Compound, Symmetry, Theory, Calculated bandgap energy [eV], experiment
GaSb7(PO4)8, Cm, G0W0 with spin-orbit coupling, 5.95, -
KGe3As3, Pbam, DFT-HSE06, 1.68, -
Cu6TaNbTe8, P-4m2, DFT-r2SCAN, 1.16, -
Al7V24SbO72, P-1, DFT-HSE06, 2.04, -
Ba4SrSn5O15, P4/mmm, DD-r2SCANH with spin-orbit coupling, 3.65, -
B8 MgTe, -, DFT-HSE06, 1.51, MgTe (F-43m): band gap = 3.5 eV (quoted in the Experimental column of Table 1)
Ca4BiO(BO3)3, Cm, r2SCAN+rVV10, 3.49, -
CsZnP, P4/nmm, G0W0 with spin-orbit coupling, 0.97, -